Simulation summary

crystal, space group, system, functional, remark, result, experiment
Zr3TiN4, C2/m, "substitutional oxygen on the nitrogen site (next to 2 Ti and 4 Zr), doped with 6.25% oxygen", PBEsol, -, N(E) within ~0.4 eV of E_F 0.371 states/eV per atom, -
Ta2Mn (001) surface, I4/mmm, d_slab = 14.5 Å, HSE03, -, theoretical energy band gap 0.0 eV, -
Hf4CuP, P4/mcc, -, PBEsol, -, N(E) within ~0.4 eV of E_F 0.812 states/eV per atom, -
L10 FeNi (110) surface, P4/mmm, d_slab = 8.7 Å, PBEsol+SOC, -, electron work function 4.7 eV, -
Hf2Ta3VC6, C2/m, -, PBEsol, -, N(E) within ~0.4 eV of E_F 0.327 states/eV per atom, -
BeZnSi2P4, I-4, "substitutional copper on the zinc site, substitution level 1/4", HSE06, doubtful: it includes the strain energy of another functional's geometry, substitution energy E_sub 1.4 eV, -
RuSn3Pb5, Amm2, -, HSE06, doubtful: the cell and its end members may not have kept one structure, excess enthalpy over a mechanical mixture of P-62m RuSn8 and P-62m RuPb8 17.22 meV per atom, -
LaPtPdIn, P-6m2, "(11-20) surface, 4.6 Å film", PBEsol, -, N(E) within ~0.2 eV of E_F 0.483 states/eV per atom, -
wurtzite indium arsenide, -, "substitutional titanium on the indium site, substitution level 1/18", PBEsol, "doubtful: the moment doesn't fit the electron count, so bands are partly filled on this k-mesh", total spin magnetic moment of the cell 0.750 Bohr magnetons; largest on-site spin moment 0.566 Bohr magnetons, -
scandium monoselenide, P-6m2, "substitutional iodine on the selenium site, substitution level 1/18", mBEEF, -, N(E) within ~0.4 eV of E_F 0.979 states/eV per atom, -
rock-salt indium monoselenide, Fm-3m, "substitutional sodium on the indium site, substitution level 1/16", HSE06, -, N(E) within ~0.4 eV of E_F 0.364 states/eV per atom, -
WMoS3Se, P-6m2, "substitutional vanadium on the tungsten site (site 2 of 2), substitution level 1/6", r2SCAN, doubtful: it includes the strain energy of another functional's geometry, substitution energy E_sub -0.2 eV, -
Y2SSeH2 (11-20) surface, P-3m1, d_slab = 9.4 Å, WC, -, theoretical energy band gap 1.9 eV, -
NiAgCu4Al2 (11-20) surface, R3m, d_slab = 6.2 Å, SevenNet-0 (machine-learned potential), -, E_surf 1.1 J m-2, -
Sr2NiGe, R3m, -, r2SCAN, -, N(E) within ~0.2 eV of E_F 0.829 states/eV per atom; average electron speed at the Fermi level 2.694 10⁵ m/s, -
In7As3Sb4, C2/m, "substitutional silicon on the indium site (next to 1 As and 5 Sb), substitution level 1/21", PBEsol, -, substitution energy E_sub 0.5 eV, -
SnGeBi4Te8, P2/m, "sheet, 1 monolayer", rVV10, -, theoretical minimum direct energy gap 0.959 eV, -
Y2Ni4Ga3Si, P-4m2, "neutral yttrium vacancy, 30 atoms/cell", r2SCAN, -, mean radial shift ⟨Δr⟩ of the defect's first neighbours (negative if inward) -0.022 angstrom; largest displacement of a host atom 0.234 angstrom, -
YNi2Zn (001) surface, Pmma, d_slab = 6.5 Å, r2SCAN, -, electron work function 3.5 eV, -
Hf3Zr3FeSn2, P-62m, -, PET-OMat-S (machine-learned potential), -, bulk modulus 109 GPa, -
Cd3HgZn2Se6, Cm, "neutral Se vacancy (next to 2 Cd, 1 Hg and 1 Zn), 36-atom cell, from the pure elements", PET-OMat-S+D3(BJ) (machine-learned potential), -, defect formation energy 1.7 eV, -
GaAl2Te3, C2/m, -, rev-vdW-DF2, -, theoretical widest DOS gap near the Fermi level E_F 1.375 eV; theoretical highest occupied to lowest unoccupied eigenvalue gap 1.375 eV, -
KCNS (010) surface, Pbcm, d_slab = 13.1 Å, LDA, -, CBM depth below vacuum 2.2 eV, -
Cd8TeSe4S3, P3m1, -, PBEsol, -, cell volume per atom 28 A^3/atom, -
magnesium bismuthide, R-3c, -, PBEsol, -, bulk modulus 36 GPa, Mg3Bi2 (P-3m1): bulk modulus = 38.4 GPa (resonant ultrasound spectroscopy)
Y3MnAl3Si2, P-62m, -, HSE06, not the ground state, N(E) within ~0.4 eV of E_F 0.326 states/eV per atom; spin polarisation near the Fermi level 6.03 %; largest on-site spin moment 3.622 Bohr magnetons, -
Be4B, P4/nmm, "(100) surface, 10.0 Å film", HSE06, doubtful: it includes the strain energy of another functional's geometry, E_surf 2.2 J m-2, -
CaAgF3 (11-20) surface, R3c, d_slab = 11.9 Å, PBEsol, -, CBM depth below vacuum 3.7 eV, -
UReB3, P63/mmc, -, PBEsol, -, N(E) within ~0.4 eV of E_F 0.742 states/eV per atom, -
CaAg4Al8Si, P4mm, "neutral silicon-on-silver antisite defect (site 4 of 4), 28 atoms/cell", r2SCAN, -, N(E) within ~0.4 eV of E_F 0.267 states/eV per atom, -
Ba3NiO4, R-3c, "substitutional selenium on the nickel site, substitution level 1/4", r2SCAN+rVV10, -, substitution energy E_sub 1.0 eV, -
Zn2In3, P4/mbm, "(100) surface, 7.2 Å film", LDA, -, E_surf 0.8 J m-2, -